{"compound": "tetragonal MoCoNiSi6", "space_group": "I4mm, #107", "system": "+1.5% (001) biaxial strain", "method": "DFT (PBE)", "volume [A^3/atom]": 14}
{"compound": "hexagonal HfMoN2", "space_group": "P-6m2, #187", "system": "at p = 5 GPa", "method": "r2SCAN meta-GGA", "volume [A^3/atom]": 11}
{"compound": "rhombohedral Ni4GeSi3", "space_group": "R3, #146", "method": "PET-OMat-S (machine-learned potential)", "volume [A^3/atom]": 12}
{"compound": "orthorhombic SnGeO4", "space_group": "Cmmm, #65", "system": "-0.5% (001) biaxial strain", "method": "PET-MAD-S 1.6 (machine-learned potential)", "volume [A^3/atom]": 11}
{"compound": "monoclinic Zn3Sn2Te5", "space_group": "C2/m, #12", "method": "DFT (PBEsol)", "volume [A^3/atom]": 26}
{"compound": "tetragonal AlInP2", "space_group": "P4/mmm, #123", "method": "DFT (PBEsol)", "volume [A^3/atom]": 18}
{"compound": "hexagonal CdS (cadmium sulfide)", "space_group": "P63/mmc, #194", "experiment": "CdS (F-43m): volume = 24.81 Å³/atom (diffraction)", "method": "DFT (PBE)", "volume [A^3/atom]": 21}
{"compound": "hexagonal Lu8CoGa3", "space_group": "P63mc, #186", "method": "DFT (PBE)", "volume [A^3/atom]": 23}
{"compound": "monoclinic tungsten diphosphide", "system": "-0.5% (001) biaxial strain", "experiment": "unstrained WP2 (C2/m): volume = 14.60 Å³/atom (diffraction)", "method": "PET-OMat-S (machine-learned potential)", "volume [A^3/atom]": 15}
{"compound": "cubic NbO2 (niobium dioxide)", "space_group": "Fm-3m, #225", "experiment": "NbO2 (I41/a): volume = 11.68 Å³/atom (diffraction)", "method": "vdW-DF2", "volume [A^3/atom]": 11}
{"compound": "monoclinic LiAu7O4", "space_group": "C2/m, #12", "method": "DFT (PBEsol)", "volume [A^3/atom]": 16}
{"compound": "trigonal In2GaSb3", "space_group": "P3m1, #156", "method": "PET-OMat-S (machine-learned potential)", "volume [A^3/atom]": 34}
{"compound": "monoclinic lithium metavanadate", "space_group": "C2/c, #15", "method": "PET-MAD-S 1.6 (machine-learned potential)", "volume [A^3/atom]": 12}
{"compound": "hexagonal PbTiN2", "space_group": "P-6m2, #187", "method": "DFT (PBEsol)", "volume [A^3/atom]": 15}
{"compound": "Sc3InN4", "space_group": "C2/m", "system": "+1% biaxial strain in the (001) plane", "method": "DFT-LDA", "volume [A^3/atom]": 11}
{"compound": "tetragonal Ba4PbSn5O15", "space_group": "P4/mmm, #123", "system": "-2% (001) biaxial strain", "method": "DFT (PBE)", "volume [A^3/atom]": 14}